Computed values

* MoPAs (Cmc21): MACE-MPA-0 (machine-learned potential) Hill shear modulus 91.65 GPa, VRH Young's modulus 228.9 GPa, ν<sub>VRH</sub> 0.249, longitudinal sound velocity v<sub>l</sub> (polycrystalline) 6.177 km/s, polycrystalline shear wave velocity 3.571 km/s, θ<sub>D</sub> from elastic constants 472.9 K
* ordered Cd<sub>0.5</sub>Zn<sub>0.5</sub>GeBi<sub>2</sub> (I-4), -3% biaxial strain in the (001) plane: MACE-MPA-0 (machine-learned potential) strain energy E<sub>s</sub> 5.006 meV per atom, average in-plane stress (tensile positive) -0.771 GPa
* LaIr<sub>3</sub>Pt<sub>2</sub> (P6/mmm): MACE-MPA-0 (machine-learned potential) lowest ω<sub>opt</sub>(Γ) (< 0 if imaginary) 59.77 cm^-1
* Y<sub>2</sub>H<sub>2</sub>O<sub>2</sub>SeS (Pm): HSE theoretical E<sub>g</sub> (direct) 3.765 eV
* CeAu2Al (Fm-3m), on the lattice of CeAu2In: DFT-LDA (remark: doubtful) ⟨v<sub>F</sub>⟩ 2.096 10⁵ m/s
* SrYPb4 (I-4m2): HISS density of electronic states g(E) within roughly 0.2 eV on either side of the Fermi level 0.502 states/eV per atom
* ordered In<sub>0.4</sub>Ga<sub>0.6</sub>Sb<sub>0.6</sub>As<sub>0.4</sub> (R3m): r²SCAN+D3(BJ)-ATM+SOC atomic volume 28.4 A^3/atom
* ordered Ba<sub>0.5</sub>Ca<sub>0.5</sub>NbB<sub>4</sub> (Immm): DFT-LDA (remark: doubtful: it includes the strain energy of another functional's geometry) heat of formation -0.44 eV atom⁻¹
* hexagonal FeGe (P6/mmm), -3% biaxial strain in the (10-10) plane: MACE-MPA-0 (machine-learned potential) (remark: without LO-TO splitting) highest-frequency Γ mode without LO–TO splitting 356 cm^-1 [expt.: unstrained FeGe (cubic B20, P213): highest zone-centre phonon = 290 cm⁻¹ (single crystal, far-infrared reflectivity)]
* Cu<sub>2</sub>GaBS<sub>4</sub> (I-42m): r²SCAN heat of formation -0.56 eV atom⁻¹
* Cs2LiScCl6 (Fm-3m): GGA-PBEsol atomic volume 26.1 A^3/atom [expt.: Cs2LiScCl6 (R-3m): volume = 27.66 Å³/atom (diffraction)]
* LaPt2Zn2 (Fmmm): r²SCAN+D3(BJ) density of electronic states g(E) within roughly 0.4 eV on either side of the Fermi level 0.438 states/eV per atom
* PtAu<sub>2</sub>Al (I4/mcm): MACE-MPA-0 (machine-learned potential) heat of formation -0.37 eV atom⁻¹
* In2SnGeTe4 (P2/m): GGA-PBEsol (remark: without LO-TO splitting) highest-frequency Γ mode without LO–TO splitting 135 cm^-1
* Be<sub>2</sub>CuGaTe<sub>4</sub> (I-42m): DFT-LDA (remark: without LO-TO splitting) highest-frequency Γ mode without LO–TO splitting 479 cm^-1
* ordered Cd<sub>0.875</sub>Hg<sub>0.125</sub>Te (P3m1): r²SCAN lowest ω<sub>opt</sub>(Γ) (< 0 if imaginary) 13.68 cm^-1, average lattice thermal conductivity at 300 K 2.084 W/mK, κ<sub>L</sub> perpendicular to c at 300 K 2.197 W/mK, phonon thermal conductivity along the c-axis at 300 K 1.857 W/mK, average κ<sub>L</sub> at 300 K (isotopically pure) 2.101 W/mK
* Ge<sub>2</sub>SnS<sub>2</sub>Se<sub>4</sub> (P3m1): rVV10 heat of formation -0.20 eV atom⁻¹
* SrYAgS<sub>2</sub>Se (Cmcm): GGA-PBEsol effective mass of electrons 0.86 mₑ
* HfPd<sub>2</sub>Au (Fmmm): GGA-PBEsol atomic volume 16.1 A^3/atom
* BaRu<sub>2</sub>Sb<sub>2</sub> (I4/mmm): MS-PBEl atomic volume 24.1 A^3/atom
* HfPb<sub>2</sub>SiO<sub>8</sub> (I-4m2): HSE theoretical E<sub>g</sub> (direct) 2.428 eV
* MgGa<sub>2</sub>TiO<sub>6</sub> (R3): DD-PBE0 theoretical band gap 5.69 eV
* Sn<sub>2</sub>O<sub>3</sub> (C2/m): DFT-LDA heat of formation -1.75 eV atom⁻¹
* CdGaAlSSe3 (P1): HSE12 effective mass of electrons 0.21 mₑ